CsLiPdO2 (#12); DFT-PBEsol (remark: doubtful); m_h* (harmonic average over directions): 2.273 mₑ
K4H3F (I4/mmm), at 6 GPa; DFT-PBEsol (remark: without LO-TO splitting); highest phonon wavenumber at q = 0 (without LO–TO splitting): 811 cm^-1
wolframite indium orthotantalate, +0.5% (001) biaxial strain; PET-OMat-S (machine-learned potential); average volume per atom: 12.6 A^3/atom; vs measured: unstrained InTaO4 (P2/c): volume 11.98 Å³/atom (diffraction)
SnTaGe2 (#26); HSE12; average volume per atom: 21.9 A^3/atom
La2In2Se5S (Cm); r²SCAN+D3(BJ); m_h* (harmonic average over directions): 0.687 mₑ; isotropic shear modulus μ (Hill approximation): 14.23 GPa; VRH Young's modulus: 37.51 GPa; Voigt-Reuss-Hill Poisson ratio ν_VRH: 0.318
CsK2LiCl4 (#65); rev-vdW-DF2 (remark: doubtful); m_h* (harmonic average over directions): 1.682 mₑ
YZrIn (#107); DFT (r2SCAN); enthalpy of formation: -0.31 eV atom⁻¹
CuTi2As3 (P-4m2); N12; D(E) averaged from about 0.2 eV below to about 0.2 eV above E_F: 0.550 states/eV per atom